compound  symmetry  case  method  remark  result  measured
β-AgAlO₂  -  -1.2% biaxial strain in the (001) plane  GGA-PBEsol  without LO-TO splitting  ω_max(Γ) 847 cm-1  unstrained AgAlO2 (3-layer polytype, R-3m): highest zone-centre phonon 711 cm⁻¹ (powder, Raman)
In4AlSb5  R3m  -  MACE-MPA-0 (machine-learned potential)  -  average volume per atom 35 Å3/atom  -
intermetallic TaNbCu₃Ti₃  P4mm  -  PET-OMAD-S (machine-learned potential)  -  ΔHf 0.0 eV atom⁻¹  -
vanadium tungsten molybdenum silicide VWMo₂Si₈  P4/mmm  -  PET-OMat-S (machine-learned potential)  -  ΔHf -0.4 eV atom⁻¹  -
platinum sulfide PtS  P4₂/m  -0.75% biaxial strain in the (001) plane  SevenNet-l3i5 (machine-learned potential)  -  lowest zone-center optical phonon frequency (negative if imaginary) 67.76 cm-1  -
BaSrGe  F-43m  on the lattice of BaSrSi  HSE12  -  calculated band gap Eg 0.7 eV  -
Sc6AlN7  I4/mmm  -  PET-OMAD-S (machine-learned potential)  -  lowest zone-center optical phonon frequency (negative if imaginary) 38.41 cm-1  -
zinc germanide Zn₃Ge  Pm3̄m  -  HSE  -  ΔHf 0.1 eV atom⁻¹  -
SrGeF6  R-3  -  HSE  -  calculated smallest direct gap 8.725 eV; VRH shear modulus G 10.21 GPa; modulus of elasticity (Hill average) 18.94 GPa; elastic stiffness constant C11 18.94 GPa; elastic stiffness constant C12 -10.14 GPa; elastic stiffness constant C13 3.99 GPa  -
lanthanum zirconium bismuth oxide LaZrBiO₆  P312  -  HSE  -  ΔHf -2.5 eV atom⁻¹  -
aluminum tin telluride Al₂SnTe  I4̄2d  -  GGA-PBEsol  doubtful  static dielectric constant κ 16  -
InO₃Sb  Pna2₁  -  CAM-B3LYP  -  calculated band gap Eg 6.1 eV  -
rhombohedral Al₄C₃  R3̄m  +5.4% shear strain between [0001] and [11-20]  HSE  -  calculated band gap Eg 2.0 eV  unstrained Al4C3 (R-3m): band gap 2.3 eV (single crystal, optical absorption)
RbK2LaI6  R3  -  GGA-PBEsol  -  VRH shear modulus G 2.48 GPa; modulus of elasticity (Hill average) 6.84 GPa; elastic stiffness constant C11 14.18 GPa; elastic stiffness constant C12 10.10 GPa; elastic stiffness constant C13 7.31 GPa  -
CN₅Nb₅Ti  P3m1  -  PET-OMat-S (machine-learned potential)  -  bulk modulus B 292 GPa  -
tau-MnAl  P4/mmm  -1% uniaxial strain along [100]  r2SCAN+SOC  -  calculated band gap Eg 0.0 eV  -